{"compound": "β-gallium selenide", "method": "r2SCAN+D3(BJ)", "volume [Å³/atom]": 24.5, "experiment": "volume = 24.13 Å³/atom (diffraction)"}
{"compound": "IrPt2PdSi4", "space_group": "Pm", "system": "Vac_Si^× (site 3 of 4), under +2% of biaxial strain in the (001) plane (on the ordered crystal's own axes), 32-atom cell, from the pure elements", "method": "DFT (PBE)", "formation energy [eV]": 2.17}